Calculated properties

Crystal  Symmetry  Case  Method  Result  expt.
2H-WSe2  P63/mmc  -1.5% biaxial strain in the (0001) plane  GFN1-xTB (tight binding)  energy relative to the unstrained cell 5.504 meV/atom; mean in-plane stress, positive in tension -3.197 GPa  -
monoclinic NiP2  -  -  LDA  volume 14 Å³ per atom  volume 14.50 Å³/atom (diffraction)
ZrTi3O8  P-4m2, No. 115  -1.2% biaxial strain in the (110) plane  r2SCAN  theoretical band gap 2.4 eV  -
YGaS2H2  Pmm2  -  PBEsol  density 4.551 g/cm³; mean distance to the nearest neighbour 2.166 Å; lattice constant a 3.551 Å; lattice constant b 3.684 Å; lattice constant c 6.269 Å; mean distance from the S site to its 12 nearest neighbours 2.778 Å  -